Computed values

crystal, space group, case, method, remark, result, experiment
La5Sn2Bi2, Cmce, -, r2SCAN, -, maximum local moment m_max 0.16 μB; saturation magnetisation μ_0M_s 0.03 T; Fermi-level spin polarization magnitude 43 %, -
MgZr3Pd12, P4/mmm, -, "Meep, on r2SCAN", -, wire-grid PER at 248 nm 25.2 dB; WGP transmission T (λ = 248 nm) 50 %, -
SbTe5, P2/m, -, r2SCAN+rVV10, -, D_calc 6.64 g/cm^3; decomposition energy ΔE_d (compound minus competing phases) 67 meV per atom; cohesion energy 2.54 eV atom⁻¹; total DOS at the Fermi energy 0.464 per eV per atom, -
CaAgSb, Pnma, -, r2SCAN, -, volume 25.0 Å3/atom, volume = 24.75 Å³/atom (diffraction)
MgCoF6, R-3, -, r2SCAN, without scattering by spins, "phononic thermal conductivity κ_ph parallel to the crystallographic a axis at room temperature from the BTE at the r2SCAN level 4.84 W m⁻¹ K⁻¹; r2SCAN lattice thermal conductivity κ_L in the b direction at room temperature from the phonon Boltzmann equation 4.84 W m⁻¹ K⁻¹; c-axis phonon thermal conductivity κ_ph at room temperature (Boltzmann transport equation, r²SCAN meta-GGA) 6.66 W m⁻¹ K⁻¹; isotopically pure average lattice thermal conductivity at room temperature (r2SCAN, BTE) 5.45 W m⁻¹ K⁻¹; κ_L along the highest-κ direction at room temperature (r2SCAN, BTE) 6.66 W m⁻¹ K⁻¹", -
Ag2HgGeTeS3, P1, -, HSE06, -, calculated VBM–CBM gap 1.45 eV, -
Ge3Te4, C2/m, -, HSE06, -, calculated VBM–CBM gap 0.00 eV, -
Ba2HfTiO6, Fm-3m, -, HSE06, -, optical permittivity ε_opt 4.66; min ω_opt(Γ) 121 cm-1; highest optical phonon frequency for q → 0 including the nonanalytic term 801 cm-1, -
RuPSe, P21/c, -, r2SCAN, -, D_calc 7.12 g/cm^3; decomposition energy ΔE_d (compound minus competing phases) 157 meV per atom; cohesion energy 4.61 eV atom⁻¹, "density = 7.14 g/cm³ (arsenopyrite type, 298 K, X-ray density)"
Li2Ni5O9, P1, -, r2SCAN, -, shear modulus 65 GPa; E-modulus 164 GPa, -
Ni4GaGe3, Pmc21, -, r2SCAN+rVV10, -, B_0 156 GPa, -
Ti2Pt, I4/mmm, -, "r2SCAN, at 300 K with vibrations", -, equilibrium volume at room temperature (r2SCAN + phonons) 16.02 Å3/atom, -
Fe4Ni3, I4/mmm, -, r2SCAN, -, imaginary part of the interband dielectric function averaged over 800–2500 nm 16.8; ⟨σ_abs⟩/V over the 700–1350 nm band for a small sphere in H₂O 5.6 μm² per μm³; ⟨σ_abs⟩/V over the 400–700 nm band for a small sphere in H₂O 13.4 μm² per μm³, -
In5Bi2Te(1 0 1) surface, I4/mcm, -, r2SCAN+rVV10, -, γ_surf 0.41 J/m², -
Nb2VCo3, P63/mmc, (11-20) surface, r2SCAN, -, γ_surf 2.85 J/m², -
Ag2CdSiSe4, I-42m, -, r2SCAN+rVV10, -, enthalpy of formation -0.41 eV atom⁻¹, -
Mg2Zn3Te5, C2, -, r2SCAN, -, shear modulus 19 GPa; E-modulus 50 GPa, -
Si(NH2)2F2, C2/m, -, HSE06, -, calculated minimum direct band gap 7.51 eV, -
Sr2Ti6O13, C2/m, -, r2SCAN, -, maximum local moment m_max 0.26 μB; saturation magnetisation μ_0M_s 0.00 T; energy by which FM order is favored over the best competing order -21 meV per magnetic atom, -
TiO, P-62m, (11-22) surface, r2SCAN, -, γ_surf 1.82 J/m², -
BaNb7O9, P4/mmm, -, anisotropic Eliashberg theory in r2SCAN, -, superconducting transition temperature from anisotropic Eliashberg theory with the r2SCAN functional 0.1 K, -
Ag3AsS4, Pmn21, -, r2SCAN+rVV10, -, shear modulus 13 GPa; E-modulus 37 GPa, -
Mg3SeS2, Cc, (101) surface, r2SCAN, -, γ_surf 0.62 J/m², -
BaLa2ZnO5(1 0 1) surface, I4/mcm, -, r2SCAN, -, γ_surf 1.05 J/m², -
Cu2MgSiSeS3, Pmn21, -, r2SCAN+rVV10, -, shear modulus 28 GPa; E-modulus 76 GPa, -
PtAu2Sn4(10-17) surface, R-3m, -, r2SCAN+rVV10, -, vacuum work function 4.38 eV, -
HfCo2Si2, I4/mmm, -, r2SCAN, -, shear modulus 123 GPa; E-modulus 309 GPa, -
CuHg2AlSe4, I-4, -, HSE06, -, calculated minimum direct band gap 0.83 eV, -
Cu6Mn9O20, P-1, -, r2SCAN+U, -, enthalpy of formation -1.57 eV atom⁻¹, -
Mg3FeO4, C2/m, element: Mg, "harmonic phonons (r2SCAN+U, with PBEsol+U's Born charges)", -, RMS displacement of Mg along one axis at 0 K (r2SCAN+U) 0.0474 Å; RMS displacement of Mg along one axis at 298 K (r2SCAN+U) 0.065 Å, -
AgGaTe2, I-42d, "gap: HSE06, wavelength: 589, thickness: 500", HSE06 (with r2SCAN's spin-orbit coupling added), -, calculated band gap in the presence of spin-orbit coupling 1.07 eV; calculated direct–fundamental bandgap difference ΔE_g with spin-orbit coupling (SOC) 0.00 eV, "band gap = 1.32 eV (chalcopyrite, 300 K)"
Li2MgF4, P4122, -, HSE06, -, calculated VBM–CBM gap 10.19 eV, -